First-principles data

PET-OMat-S (machine-learned potential) predicts that Si₄Ta₃V (Pmmm) has a wavenumber of the lowest-lying optical phonon at the Brillouin zone centre (negative if imaginary) of -84.04 cm-1.

rigid-ion Morse (force field) predicts that a 2D slab of NiO (isotropic in-plane strain of +1%) has a wavenumber of the lowest-lying optical phonon at the Brillouin zone centre (negative if imaginary) of 464.0 cm-1.

GGA-PBE gives InN₄Sc₂Y (P2/m) (+0.5% uniaxial strain parallel to [001]) a wavenumber of the lowest-lying optical phonon at the Brillouin zone centre (negative if imaginary) of 108.8 cm-1.

GGA-PBEsol predicts that vacancy-ordered double perovskite Cs2PtCl6 (Fm-3m) (+1.5% biaxial strain in the (001) plane, other dimensions held) has a wavenumber of the lowest-lying optical phonon at the Brillouin zone centre (negative if imaginary) of 45.22 cm-1, an average electronic part of the relative permittivity of 3.150 and an orientationally averaged refractive index in the long-wavelength limit of 1.775. In the lab, Cs2PtCl6 (Fm-3m) shows a refractive index of 1.757 (on a powder).

r²SCAN gives rutile O₂W (P4₂/mnm) a wavenumber of the lowest-lying optical phonon at the Brillouin zone centre (negative if imaginary) of 133.3 cm-1.

SevenNet-0 (machine-learned potential) gives BaSrRu2O6 (P4/mmm) a wavenumber of the lowest-lying optical phonon at the Brillouin zone centre (negative if imaginary) of 61.35 cm-1.

revPBE+D3(BJ) gives a sheet of InS a wavenumber of the lowest-lying optical phonon at the Brillouin zone centre (negative if imaginary) of 43.21 cm-1.

MACE-MPA-0 (machine-learned potential) gives GaLa₂O₆Sc (P4/mmm) a wavenumber of the lowest-lying optical phonon at the Brillouin zone centre (negative if imaginary) of -114.6 cm-1.

PET-OMat-S (machine-learned potential) predicts that AgCo₂Ni (Pmm2) has a wavenumber of the lowest-lying optical phonon at the Brillouin zone centre (negative if imaginary) of 97.12 cm-1.

GGA-PBE predicts that ordered Sn₀.₅Si₀.₅C (P6₃mc) has a wavenumber of the lowest-lying optical phonon at the Brillouin zone centre (negative if imaginary) of 80.59 cm-1.

r²SCAN gives AsSe₃Tl₃ (R3m) ((10-10)-plane biaxial strain: +2%) a wavenumber of the lowest-lying optical phonon at the Brillouin zone centre (negative if imaginary) of 20.90 cm-1.

PET-OMat-S (machine-learned potential) gives BiPt (P6₃/mmc) (in the MnBi lattice) a wavenumber of the lowest-lying optical phonon at the Brillouin zone centre (negative if imaginary) of 69.46 cm-1.

MACE-MPA-0 (machine-learned potential) gives Ni2PtCuAl2 (P-4m2) a wavenumber of the lowest-lying optical phonon at the Brillouin zone centre (negative if imaginary) of -67.67 cm-1.

PET-OMat-S (machine-learned potential) gives Al₂NbRh₄Ti (Pmm2) a wavenumber of the lowest-lying optical phonon at the Brillouin zone centre (negative if imaginary) of 96.77 cm-1.

PET-OMat-S (machine-learned potential) gives AgPt₂Zn (P4/mmm) a wavenumber of the lowest-lying optical phonon at the Brillouin zone centre (negative if imaginary) of 67.78 cm-1.

r²SCAN gives RuSi2 (Fm-3m) a wavenumber of the lowest-lying optical phonon at the Brillouin zone centre (negative if imaginary) of 257.4 cm-1.